{"formula": "TiZrS2Se2", "sg": "P3m1", "xc": "PBE+D3(BJ)", "calculated band gap E_g [eV]": 0.00}
{"formula": "TaP", "sg": "P-6m2", "xc": "PBE", "density of states N(E) averaged over approximately E_F ± 0.2 eV [states/eV per atom]": 0.145, "⟨v_F⟩ [10⁵ m/s]": 4.028}
{"formula": "Ti2TaZrSi4", "sg": "Pmmm", "xc": "PBEsol", "atomic volume [Å3/atom]": 15.3}
{"formula": "Sn2CuAu", "sg": "P-3m1", "case": "(0001) in-plane biaxial strain of +1.5%", "xc": "PET-OMat-S (machine-learned potential)", "atomic volume [Å3/atom]": 22.0}
{"formula": "GaSc2N3", "sg": "C2/m", "xc": "PET-OMat-S (machine-learned potential)", "E_form [eV atom⁻¹]": -1.29}
{"formula": "B1 AlN", "xc": "MEAM (force field)", "remark": "without LO-TO splitting", "ω_max(Γ) [cm^-1]": 448, "experimental value": "AlN (F-43m): highest zone-centre phonon 646 cm⁻¹ (film, infrared spectroscopic ellipsometry)"}
{"formula": "Mn2Al2PbSi", "sg": "P4mm", "case": "no spin", "xc": "LDA", "density of states N(E) averaged over approximately E_F ± 0.4 eV [states/eV per atom]": 0.994, "total energy relative to the ferromagnetically initialized calculation [meV per Mn atom]": 43.96}
{"formula": "YSc4In2N7", "sg": "Cm", "case": "+1.2% uniaxial strain along [010]", "xc": "PBEsol", "m_e* [m0]": 0.38}
{"formula": "PbCdLa2", "sg": "Amm2", "xc": "WC", "remark": "doubtful: the average over energy may be far from the value at the Fermi level itself, and can even change the other way", "density of states N(E) averaged over approximately E_F ± 0.2 eV [states/eV per atom]": 1.382}
{"formula": "Zn4SSe2Te", "sg": "P3m1", "xc": "GW (G₀W₀@PBE)", "calculated band gap E_g [eV]": 1.22}
{"formula": "Bi2Mg2Ca", "sg": "P-3m1", "case": "uniaxial strain ε = -3% along [11-20]", "xc": "SevenNet-0 (machine-learned potential)", "atomic volume [Å3/atom]": 30.7, "experimental value": "unstrained Bi2Mg2Ca (P-3m1): volume 29.57 Å³/atom (173 K, diffraction)"}
{"formula": "Al4GaAs5", "sg": "R3m", "case": "(0001) in-plane biaxial strain of +3.6%", "xc": "PBE", "atomic volume [Å3/atom]": 24.9}
{"formula": "AgTaO3", "sg": "R-3c", "case": "+1.5% uniaxial strain along [0001]", "xc": "PET-MAD-S 1.6 (machine-learned potential)", "atomic volume [Å3/atom]": 12.1, "experimental value": "unstrained AgTaO3 (R3c): volume 12.10 Å³/atom (diffraction)"}
{"formula": "Pb3C2Ge", "sg": "P3m1", "xc": "PBE+D3(BJ)", "E_form [eV atom⁻¹]": 1.25}
{"formula": "RuNbO4", "sg": "Cmmm", "case": "(010) in-plane biaxial strain of +0.5%", "xc": "r2SCAN", "a [angstrom]": 6.541, "b lattice parameter [angstrom]": 6.591, "cell parameter along the c axis [angstrom]": 3.142, "density ρ [g cm⁻³]": 6.326, "mean nearest-neighbour distance [angstrom]": 2.007, "shortest O nearest-neighbour distance [angstrom]": 1.994}
{"formula": "Pb2TiNbO6", "sg": "P4/mmm", "case": "on the lattice of Pb2TiVO6", "xc": "PBE+rVV10L", "density of states N(E) averaged over approximately E_F ± 0.2 eV [states/eV per atom]": 0.201}
{"formula": "α-PbCsI3", "xc": "LDA", "atomic volume [Å3/atom]": 46.6, "experimental value": "PbCsI3 (Pnma): volume 47.46 Å³/atom (295 K, diffraction)"}
{"formula": "Cr2O3", "sg": "R-3c", "case": "(0001) in-plane biaxial strain of -3%", "xc": "PBEsol+U", "magnetic moment [μB/atom]": 0.00}
{"formula": "ScCu2GaO4", "sg": "P-3m1", "xc": "PBEsol", "lowest zone-centre optic mode frequency (negative when imaginary) [cm^-1]": 42.95, "mean clamped-ion dielectric constant": 6.064, "orientationally averaged refractive index in the long-wavelength limit": 2.463}
{"formula": "NbMo2N3", "sg": "P-6m2", "xc": "r2SCAN", "density ρ [g cm⁻³]": 8.806, "mean nearest-neighbour distance [angstrom]": 2.190, "a [angstrom]": 2.877, "cell parameter along the c axis [angstrom]": 17.19}
{"formula": "NiCo3Si8", "sg": "C2/m", "case": "(100) in-plane biaxial strain of +2.4%", "xc": "PET-OMat-S (machine-learned potential)", "elastic strain energy [meV/atom]": 11.50, "average in-plane stress (tensile positive) [GPa]": 5.919}
{"formula": "AlBP2", "sg": "P-6m2", "case": "at 3 GPa", "xc": "PBEsol+D3(BJ)", "atomic volume [Å3/atom]": 13.7}
{"formula": "Ta2VTi2C5", "sg": "R-3m", "case": "(0001) in-plane biaxial strain of +0.75%", "xc": "PBEsol", "elastic strain energy [meV/atom]": 2.205, "average in-plane stress (tensile positive) [GPa]": 4.581}
{"formula": "awaruite (FeNi3)", "xc": "PBEsol", "remark": "doubtful", "⟨v_F⟩ [10⁵ m/s]": 3.184}